Within LDA, CClN in R3m, #160 (remark: without LO-TO splitting) is found to have a highest phonon wavenumber at q = 0 (without LO–TO splitting) of 2230 cm⁻¹. As measured, CClN (Pmmn) has a highest zone-centre phonon of 2210 cm⁻¹ (polycrystal, 78 K, Raman).
Pt2TbSi2 in I4/mmm, #139 was studied in LDA, where its magnetization M equals 1.17 μ_B/atom.